At the HSE06 level, BaBiO3 (space group R3) shows a calculated VBM–CBM gap of 2.76 eV.
At the LAK level, Li3VTe4 (space group P-43m) shows a calculated VBM–CBM gap of 1.21 eV.
At the rev-vdW-DF2 level, NaScAg2Cl6 (space group R3, rhombohedral) (under biaxial strain of +1.5% in the (0001) plane) shows a calculated VBM–CBM gap of 2.73 eV.
According to r2SCAN, Hf4CoSi (space group I422, tetragonal) (constrained to the Ta4CoSi lattice) has a calculated VBM–CBM gap of 0.00 eV.
At the HSE06 level, alpha-MgH2 (space group P42/mnm) (at 1.5 GPa) shows a calculated VBM–CBM gap of 4.95 eV.
At the HISS level, Hf2SnS2Se4 (space group P3m1, trigonal) shows a calculated VBM–CBM gap of 1.35 eV.
At the GLLB-SC level, B4P2AsSb (space group Amm2) shows a calculated VBM–CBM gap of 0.98 eV.
At the HSE06 level, SrYF5 (space group P-1, triclinic) shows a calculated VBM–CBM gap of 7.84 eV.
At the r2SCAN+SOC level, Fr3CsBr4F4 (space group Amm2, orthorhombic) shows a calculated VBM–CBM gap of 2.90 eV.
According to PBEsol+SOC, SrMgAg (space group I4/mmm, tetragonal) has a calculated VBM–CBM gap of 0.00 eV.
According to LDA, PbZrO3 (space group P21/m) (at 4 GPa) has a calculated VBM–CBM gap of 2.77 eV.
According to evGW0@r2SCAN, K2AgRhH6 (space group P-3m1, trigonal) has a calculated VBM–CBM gap of 4.39 eV.
According to HSE06, LiAlSe2 (space group P-3m1) (on the lattice of LiAlS2) has a calculated VBM–CBM gap of 2.54 eV. In the lab, unstrained LiAlSe2 (Pna21) shows a band gap of 3.6 eV (powder, optical band gap).
At the PBEsol+DMFT level, orthorhombic SrCuO2 (shear strain of +3.6% between the [010] and [001] directions) shows a calculated VBM–CBM gap of 1.44 eV. As measured, unstrained SrCuO2 (Cmcm) has a band gap of 1.42 eV (single crystal, 300 K, polarized absorption).
According to HSE06, ScCoIr2B2 (space group Cccm, orthorhombic) has a calculated VBM–CBM gap of 0.00 eV.
At the PBEsol level, Tl2SiCl6 (space group Fm-3m, cubic) shows a calculated VBM–CBM gap of 2.85 eV.
At the B3PW91 level, K2HfTeO6 (space group Fm-3m, cubic) (+2.4% strain along [001], no Poisson relaxation) shows a calculated VBM–CBM gap of 4.21 eV.
At the HSE06+D3(BJ) level, Tl3Ga3SSe5 (space group Cm, monoclinic) shows a calculated VBM–CBM gap of 0.72 eV.
According to TM, TaCu3 (space group Fm-3m) has a calculated VBM–CBM gap of 0.00 eV.
At the HISS level, CdHgS2 (space group R3m) (at 6 GPa) shows a calculated VBM–CBM gap of 1.60 eV.
According to DD-r2SCANH, cubic AlN (space group F-43m, cubic) (at p = 6 GPa) has a calculated VBM–CBM gap of 5.51 eV. Experimentally, AlN (zinc blende, F-43m) at ambient pressure has a band gap of 5.34 eV (indirect).
According to BEEF-vdW, Co2NiSi3 (space group C2/m, monoclinic) has a calculated VBM–CBM gap of 0.00 eV.
According to r2SCAN+rVV10, VAu7 (space group Fm-3m, cubic) (constrained to the VRh7 lattice) has a calculated VBM–CBM gap of 0.00 eV.
At the HSE06 level, Ti2N (space group R-3m) (at 8 GPa) shows a calculated VBM–CBM gap of 0.00 eV.